Calculated properties

* ordered Ga0.5Al0.5As0.25Sb0.75 in R3m, -1.5% uniaxial deformation along [0001]: DFT (PBEsol) direction-averaged hole mass mh (harmonic mean) 0.102 m₀, E(ε) − E(0) 1.926 meV atom⁻¹, uniaxial stress (+ tensile, − compressive) -1.507 GPa
* SrSi6N8 in Imm2, -3% uniaxial deformation along [001]: r2SCAN meta-GGA (remark: doubtful) direction-averaged hole mass mh (harmonic mean) 1.675 m₀
* LuNbO4 (lutetium orthoniobate) in P-4m2: DFT (PBEsol) direction-averaged hole mass mh (harmonic mean) 1.461 m₀
* elpasolite Rb2KScF6 in Fm-3m: DFT (PBEsol) (remark: doubtful) direction-averaged hole mass mh (harmonic mean) 5.616 m₀
* beta-copper aluminum dioxide: DFT (PBEsol) (remark: doubtful) direction-averaged hole mass mh (harmonic mean) 5.834 m₀ [lab value: CuAlO2 (delafossite 3R, R-3m): hole mass 0.9 m_e (single crystal, in the basal plane, 300 K, ARPES)]
* Ta2O5 (ditantalum pentoxide) in Cmmm, +1.6% (001) biaxial strain, out-of-plane dimension fixed: DFT (PBEsol) direction-averaged hole mass mh (harmonic mean) 2.088 m₀
* TiSi2O6 in C222, -2.4% biaxial strain in the (100) plane: DFT-LDA direction-averaged hole mass mh (harmonic mean) 2.027 m₀, E(ε) − E(0) 9.113 meV atom⁻¹, mean in-plane stress (negative in compression) -3.706 GPa
* La2ScAlO6 in I4/m: DFT (PBE) direction-averaged hole mass mh (harmonic mean) 0.998 m₀
* GeSi2N4 in P2_1/m, +1% uniaxial deformation along [001]: GFN1-xTB (tight binding) direction-averaged hole mass mh (harmonic mean) 2.141 m₀, E(ε) − E(0) 0.776 meV atom⁻¹, uniaxial stress (+ tensile, − compressive) 2.111 GPa
* ordered Zr0.6Ti0.4O2 in I4/mmm: DFT (PBE) (remark: doubtful) direction-averaged hole mass mh (harmonic mean) 0.651 m₀
* TlAlF4 (thallium tetrafluoroaluminate) in I4/mcm, +1.5% (110) biaxial strain, out-of-plane dimension fixed: DFT (PBEsol) (remark: doubtful) direction-averaged hole mass mh (harmonic mean) 1.284 m₀
* ScTaO4 in Cmc21: revTPSS (remark: doubtful) direction-averaged hole mass mh (harmonic mean) 1.465 m₀
* ordered SnGe0.5Si1.5N4 in Pm, [010], [100] shear strain component = +0.75%: DFT (PBE) (remark: doubtful) direction-averaged hole mass mh (harmonic mean) 1.600 m₀
* ordered In0.2Ga0.8P in I-4m2: revPBE+D3(BJ) direction-averaged hole mass mh (harmonic mean) 0.218 m₀
* h-boron nitride, -4.5% (0001) biaxial strain, out-of-plane dimension fixed: DFT-LDA (remark: doubtful) direction-averaged hole mass mh (harmonic mean) 0.898 m₀
* ordered PbS0.25Se0.25Te0.5 in C2/m, -0.75% uniaxial deformation along [100]: rev-vdW-DF2 (remark: doubtful) direction-averaged hole mass mh (harmonic mean) 0.132 m₀